First-principles data

Compound & Symmetry & System & Functional & Remark & Result & experiment \\
\hline
K2HfS3 & P63/mcm & - & DFT (r2SCAN) & - & formation energy -1.72 eV per atom & - \\
As2Cu4Sr & R-3m & - & DFT (LDA) & - & density 7.38 g/cm³; D(E_F) 0.27 per eV per atom & - \\
B2IrMo2 & P4/mbm & - & DFT-PBE & - & density 11.87 g/cm³; energy relative to competing phases 53 meV per atom; cohesive energy per atom 6.89 eV per atom; D(E_F) 0.43 per eV per atom & - \\
Cl6ReV & P-1 & - & r2SCAN+U+rVV10 & - & density 4.15 g/cm³ & - \\
Al2O3 & Cmc2_1 & - & r2SCAN+D4 & - & density 2.60 g/cm³ & Al2O3 (corundum, R-3c): density 3.9 g/cm³ (sapphire) \\
FeHO2 & Pm & - & r2SCAN+U & - & density 3.00 g/cm³; energy relative to competing phases 95 meV per atom & FeHO2 (goethite (α), Pnma): density 4.28 g/cm³ \\
Cl4CsHgNa & I-4 & - & HSEsol & - & formation energy -1.48 eV per atom & - \\
NiB & Cmcm & no spin & DFT (r2SCAN) & - & atomic volume 7.9 Å^3/atom & NiB (Cmcm): volume 8.02 Å³/atom (diffraction) \\
Au5Cs4Rb & P4/m & - & DFT (r2SCAN) & - & high-frequency dielectric constant ε_∞ (r2SCAN) 5.42 & - \\
K2CrTcO6 & Fm-3m & - & DFT (r2SCAN) & - & magnetic moment per atom 0.00 μB/atom & - \\
AgI6ScTl2 & Fm-3m & - & DFT (r2SCAN) & - & magnetic moment per atom 0.00 μB/atom & - \\
AlCaN3Si & P2_1 & - & DFT (r2SCAN) & - & formation energy -1.53 eV per atom & - \\
InSn2Ge2Te & P-3m1 & - & r2SCAN+rVV10 & - & density 5.60 g/cm³; energy relative to competing phases 19 meV per atom; cohesive energy per atom 3.49 eV per atom & - \\
BaCO3 & R-3c & - & DFT (r2SCAN) & - & calculated E_g 4.84 eV & - \\
MnSe & P-3m1 & - & r2SCAN+rVV10 & - & atomic volume 23.2 Å^3/atom & MnSe (P63mc): volume 24.70 Å³/atom (diffraction) \\
CaHgSn & P63/mmc & - & r2SCAN+rVV10 & - & calculated E_g 0.00 eV & - \\
ZrW2 & Fd-3m & - & DFT-PBE & - & atomic volume 18.7 Å^3/atom & volume 18.51 Å³/atom (diffraction) \\
B2Be3Ta & P6/mmm & - & DFT-PBE & - & formation energy -0.13 eV per atom & - \\
BaBr4Rb2 & I-42d & - & DFT-PBE & - & magnetic moment per atom 0.00 μB/atom & - \\
HgLi2MgSb2 & P-4m2 & - & r2SCAN+rVV10 & - & formation energy -0.48 eV per atom & - \\
Al2Te4Zn & I-4 & - & hybrid DFT (HSE06) & - & calculated E_g 2.52 eV & - \\
O10TlV4 & C2/m & - & DFT (r2SCAN) & - & density 4.65 g/cm³; energy relative to competing phases 2 meV per atom; cohesive energy per atom 5.68 eV per atom; D(E_F) 0.14 per eV per atom & - \\
Br6GeK2 & Fm-3m & - & rev-vdW-DF2 & - & magnetic moment per atom 0.00 μB/atom & - \\
B2Er2Ir5 & R-3m & - & DFT-PBE & 4f levels left out & calculated E_g 0.00 eV & - \\